Calculated properties

Compound; Space group; System; Functional; Remark; Result; expt.
Mg2HfTiN4; P2/m; neutral Hf-on-Ti antisite, 32-atom cell; r2SCAN+rVV10; -; "calculated largest spacing between adjacent energy levels near the Fermi level 1.004 eV; calculated highest occupied to lowest unoccupied eigenvalue gap 1.004 eV"; -
chalcopyrite ZnSiAs2; I-42d; Fe substituting for Si, 1 in 8; CAM-B3LYP; doubtful: the run may have ended in a false, metastable or unconverged electronic or spin state; "calculated largest spacing between adjacent energy levels near the Fermi level 0.909 eV; calculated highest occupied to lowest unoccupied eigenvalue gap 0.000 eV"; undoped ZnSiAs2 (I-42d): band gap = 1.7 eV
wurtzite-derived BeSiN2; -; Au substituting for Be, 1 in 8; HSE06; -; "calculated largest spacing between adjacent energy levels near the Fermi level 3.741 eV; calculated highest occupied to lowest unoccupied eigenvalue gap 1.445 eV; M_tot per cell 1 μB; largest local spin magnetic moment μ_spin 0.372 μB"; -
Pb7S3Se4; Cm; As substituting for Se (site 1 of 4), 1 in 12; vdW-DF-C09; -; "calculated largest spacing between adjacent energy levels near the Fermi level 0.255 eV; calculated highest occupied to lowest unoccupied eigenvalue gap 0.000 eV"; -
Tl3CO3F; P6_3/m; In substituting for Tl, 1 in 12; DD-r2SCANH; -; "calculated largest spacing between adjacent energy levels near the Fermi level 3.479 eV; calculated highest occupied to lowest unoccupied eigenvalue gap 3.479 eV"; -
ferropseudobrookite (FeTi2O5); -; P substituting for O (next to 1 Fe and 3 Ti), 1 in 30; r2SCAN+rVV10; -; "calculated largest spacing between adjacent energy levels near the Fermi level 0.603 eV; calculated highest occupied to lowest unoccupied eigenvalue gap 0.000 eV"; -
BaCrS2; P4/nmm; Fe substituting for Cr, 1 in 8; GW (G0W0@r2SCAN); -; "calculated largest spacing between adjacent energy levels near the Fermi level 1.032 eV; calculated highest occupied to lowest unoccupied eigenvalue gap 1.032 eV"; -
Rb4SSe; P4/mmm; neutral S vacancy, 48-atom cell; HSE06; doubtful; calculated largest spacing between adjacent energy levels near the Fermi level 2.081 eV; -
MgZn3Si2O8; Imm2; neutral O-site vacancy (next to 1 Mg, 2 Si and 1 Zn), 28-atom cell; evGW0@r2SCAN; -; "calculated largest spacing between adjacent energy levels near the Fermi level 3.837 eV; calculated highest occupied to lowest unoccupied eigenvalue gap 3.837 eV"; -
MnBiSe2I; C2/m; Si substituting for Bi, 16.7% Si; GW (G0W0@r2SCAN); "not the ground state; doubtful"; "calculated largest spacing between adjacent energy levels near the Fermi level 0.973 eV; calculated highest occupied to lowest unoccupied eigenvalue gap 0.973 eV"; -
HfSn3O8; P2; -; HISS; -; "calculated largest spacing between adjacent energy levels near the Fermi level 5.201 eV; calculated highest occupied to lowest unoccupied eigenvalue gap 5.201 eV"; -
4H-GeC; -; -; r2SCAN0; -; "calculated largest spacing between adjacent energy levels near the Fermi level 3.908 eV; calculated highest occupied to lowest unoccupied eigenvalue gap 3.908 eV"; -
ordered Rb0.5Li0.5Cl; Cmcm; neutral Rb-site vacancy, 48-atom cell; HSE06; -; "calculated largest spacing between adjacent energy levels near the Fermi level 6.409 eV; largest local spin magnetic moment μ_spin 0.137 μB"; -
HgInPSe; R3m; Ga substituting for In, 14.3% Ga; PBE0; doubtful: differences from other cells or methods may come from unequal k-meshes, smearings or other settings; "calculated largest spacing between adjacent energy levels near the Fermi level 1.246 eV; calculated highest occupied to lowest unoccupied eigenvalue gap 1.246 eV"; -
Rb2HfClBr5; I4mm; neutral Rb vacancy, 36-atom cell; optB86b-vdW; -; calculated largest spacing between adjacent energy levels near the Fermi level 3.163 eV; -
NbTeBr3; P2/c; -; HSE06+D3(BJ); -; "calculated largest spacing between adjacent energy levels near the Fermi level 1.582 eV; calculated highest occupied to lowest unoccupied eigenvalue gap 1.582 eV"; -
SnGeSi12; R3m; neutral O in an interstitial position, 56-atom cell; HSE06; -; "calculated largest spacing between adjacent energy levels near the Fermi level 0.405 eV; calculated highest occupied to lowest unoccupied eigenvalue gap 0.405 eV"; -
B3 ZnO; -; H substituting for O, 1 in 16; HSE06; -; "calculated largest spacing between adjacent energy levels near the Fermi level 2.786 eV; calculated highest occupied to lowest unoccupied eigenvalue gap 0.000 eV"; undoped ZnO (zinc blende, F-43m): band gap = 3.27 eV
MgPb4S5; Immm; -; PBEsol; -; "calculated largest spacing between adjacent energy levels near the Fermi level 0.358 eV; calculated highest occupied to lowest unoccupied eigenvalue gap 0.358 eV"; -
Cd2Zn2S3Se; Fmm2; -; PBEsol; -; "calculated largest spacing between adjacent energy levels near the Fermi level 1.156 eV; calculated highest occupied to lowest unoccupied eigenvalue gap 1.156 eV"; -
chalcopyrite AgInS2; I-42d; Bi substituting for S, 1 in 16; RS-DDH; -; "calculated largest spacing between adjacent energy levels near the Fermi level 1.067 eV; calculated highest occupied to lowest unoccupied eigenvalue gap 1.067 eV; M_tot per cell 1 μB; largest local spin magnetic moment μ_spin 0.318 μB"; undoped AgInS2 (chalcopyrite, I-42d): band gap = 1.9 eV (direct, at unspecified low temperature, electroreflectance)
Rb2PoBr6; Fm-3m; Sb substituting for Po, 1 in 4; HSE06; -; "calculated largest spacing between adjacent energy levels near the Fermi level 1.442 eV; calculated highest occupied to lowest unoccupied eigenvalue gap 0.758 eV; M_tot per cell 1 μB; largest local spin magnetic moment μ_spin 0.206 μB"; -
CdHgZnS3; Pmm2; In substituting for Zn (site 2 of 2), 1 in 4; HSE06; -; "calculated largest spacing between adjacent energy levels near the Fermi level 1.381 eV; calculated highest occupied to lowest unoccupied eigenvalue gap 0.000 eV"; -
delafossite YCuO2; R-3m; Ag substituting for Cu, 1 in 7; LDA+U; -; "calculated largest spacing between adjacent energy levels near the Fermi level 2.836 eV; calculated highest occupied to lowest unoccupied eigenvalue gap 2.836 eV"; undoped YCuO2 (phase not stated): optical gap = 3.5 eV
HgMnO3; R-3; neutral Mn interstitial, 30-atom cell; HSE06; doubtful: the moment doesn't fit the electron count, so bands are partly filled on this k-mesh; "calculated largest spacing between adjacent energy levels near the Fermi level 1.500 eV; calculated highest occupied to lowest unoccupied eigenvalue gap 0.000 eV; M_tot per cell 4.249 μB; largest local spin magnetic moment μ_spin 4.478 μB"; -
Ga4Al4Te3Se5; P3m1; -; LDA; -; "calculated largest spacing between adjacent energy levels near the Fermi level 0.616 eV; calculated highest occupied to lowest unoccupied eigenvalue gap 0.616 eV"; -
RbGaCr2O8; C2/m; -; DSH; -; "calculated largest spacing between adjacent energy levels near the Fermi level 5.959 eV; calculated highest occupied to lowest unoccupied eigenvalue gap 5.959 eV"; -
PbN2S2; P2_12_12_1; -; HSE06; -; "calculated largest spacing between adjacent energy levels near the Fermi level 1.744 eV; calculated highest occupied to lowest unoccupied eigenvalue gap 1.744 eV"; -
BaSrAl4O8; P-31m; neutral Cu in an interstitial position, 42-atom cell; HSE06; -; "calculated largest spacing between adjacent energy levels near the Fermi level 4.314 eV; calculated highest occupied to lowest unoccupied eigenvalue gap 0.000 eV"; -
Ga9NAs8; P31m; neutral As vacancy (site 1 of 3), 36-atom cell; HSE06; -; calculated largest spacing between adjacent energy levels near the Fermi level 0.312 eV; -
Ti2HgCl4; P-1; Se substituting for Cl (site 2 of 2), 1 in 16; HSE06+D3(BJ); doubtful: the cells may be in different spin or electronic states, so their differences needn't come from the stated change; "calculated largest spacing between adjacent energy levels near the Fermi level 0.870 eV; calculated highest occupied to lowest unoccupied eigenvalue gap 0.870 eV"; -
Ba2CaSnSe4; P2/m; -; B1WC; -; "calculated largest spacing between adjacent energy levels near the Fermi level 2.352 eV; calculated highest occupied to lowest unoccupied eigenvalue gap 2.352 eV"; -